Tm3Cu4Ge4 (space group Immm)
functional: GGA-PBE
atomic volume: 17.3 Å³/atom
measured: volume = 17.05 Å³/atom (diffraction)

BiHgO2I (space group P21/m, no. 11)
functional: HSE
atomic volume: 25.5 Å³/atom